Simulation summary

LDA gives orthorhombic CrO3 (chromium oxide) (Ama2) (+1% uniaxial strain along [100]) (remark: doubtful) an electron band mass of 7.30 m_0.
rev-vdW-DF2 gives AlB3N3As (Imm2) a mean atomic volume of 11.9 Å^3/atom.
PBE+D3(BJ) predicts that Sb2S3 (R-3m) (+1% biaxial strain in the (0001) plane, other dimensions held) (remark: doubtful: the gap is so narrow that the bands may be inverted) has an electron band mass of 0.18 m_0.
rVV10 gives monoclinic MnBr2 (manganese bromide) (C2/m) (+1.6% biaxial strain in the (001) plane) (remark: doubtful) an electron band mass of 2.04 m_0.
PBEsol predicts that kappa-Fe3AlC (Pm-3m) (-0.75% uniaxial strain along [001]) has a mass density of 6.734 g cm⁻³, an avg. NN distance rNN of 2.004 Å, a shortest C–neighbor distance in the first coordination shell of 1.842 Å, a d_max from C to its first coordination shell of 1.859 Å and an average transverse strain of 0.134 %.
GFN1-xTB (tight binding) gives monoclinic GaAl2BAs4 (Cm) (at 2 GPa) (remark: doubtful: it relaxed to a cell whose proportions differ from the given one's by over 8%) a mean atomic volume of 18.1 Å^3/atom.
PBE predicts that trigonal SiSn (P-3m1) has a formation energy per atom of 0.25 eV per atom.
rev-vdW-DF2 gives hexagonal WReS4 (tungsten rhenium sulfide) (P-6m2) a mass density of 7.761 g cm⁻³, an avg. NN distance rNN of 2.411 Å, an a of 3.173 Å, a c of 12.23 Å and an average nearest-neighbor distance at the 6-coordinate Re site of 2.404 Å.
PBE predicts that PdIn (Pm-3m) (+1% biaxial strain in the (001) plane) has a density of electronic states g(E) within roughly 0.2 eV on either side of the Fermi level of 0.390 states/eV per atom, an E_strained − E_unstrained of 0.596 meV/atom and an average in-plane stress (tensile positive) of 0.872 GPa.
PBEsol predicts that rhombohedral intermetallic NiPtAl5 (R3m) has a mass density of 6.279 g cm⁻³, an avg. NN distance rNN of 2.610 Å, an a of 2.839 Å, a c of 44.17 Å and an average nearest-neighbor distance at the 12-coordinate Pt site of 2.733 Å.
r2SCAN+rVV10 predicts that a sheet of Hf2TiSe6 (hafnium titanium selenide) has an electron affinity of 5.36 eV.
In the lab, unstrained BiI (C2/m) shows a band gap of 0.09 eV (ARPES). rev-vdW-DF2 gives β-BiI (+1% biaxial strain in the (100) plane) a theoretical VBM–CBM gap of 0.47 eV.
PW91 predicts that rock-salt ZnTe (Fm-3m) has a density of electronic states g(E) within roughly 0.2 eV on either side of the Fermi level of 0.486 states/eV per atom and a mean Fermi speed of 6.629 10⁵ m/s.
WC gives trigonal InGa5P3As3 (P3m1) (at 1.5 GPa) a theoretical VBM–CBM gap of 0.48 eV.
r²SCAN gives TiRuIr2Si8 (P2/m) (at 4 GPa) a density of electronic states g(E) within roughly 0.4 eV on either side of the Fermi level of 0.331 states/eV per atom.
r2SCAN+D3(BJ) predicts that rhombohedral Ga3ScO6 (gallium scandium oxide) (R-3) (R-3 order with 50% unlike pairs) (remark: doubtful) has a hole effective mass mh* harmonically averaged over directions of 2.014 m_0.
r2SCAN+rVV10 gives NbN (Fm-3m) (on the lattice of ZrN) a density of electronic states g(E) within roughly 0.2 eV on either side of the Fermi level of 0.529 states/eV per atom and a mean Fermi speed of 7.686 10⁵ m/s.
r²SCAN gives orthorhombic LiH2OCl (Cmcm) (+1.5% biaxial strain in the (100) plane, other dimensions held) a frequency of the lowest Γ-point optical mode (negative values denote imaginary frequencies) of 92.11 cm-1.
As measured, BP (F-43m) has a bulk modulus of 172 GPa. optB88-vdW predicts that hexagonal BP (P6_3/mmc) has a bulk elastic modulus of 71 GPa.
PBEsol gives hexagonal K5AgSe3 (potassium silver selenide) (P-62m) (+1.5% biaxial strain in the (0001) plane) an εzz (z normal to the (0001) plane) of -0.014 %.
PBEsol predicts that TiSiC2 (R3m) (on the lattice of ZrSiC2) has a theoretical VBM–CBM gap of 1.14 eV.
PBEsol gives monoclinic SnGeSi4 (Cm) (+2.4% uniaxial strain along [100], other dimensions held) a theoretical VBM–CBM gap of 0.00 eV.
LAK gives monoclinic NaLi7O4 (sodium lithium oxide) (Cm) (remark: doubtful) a hole effective mass mh* harmonically averaged over directions of 2.179 m_0.
Measurements on unstrained CoPd (Fm-3m) find a saturation moment per atom of 1.16 μB (extrapolated to 0 K and infinite field, magnetic induction). RPBE predicts that CoPd (P-6m2) (+2.4% uniaxial strain along [11-20], other dimensions held) has a magnetic moment of 1.13 μB/atom.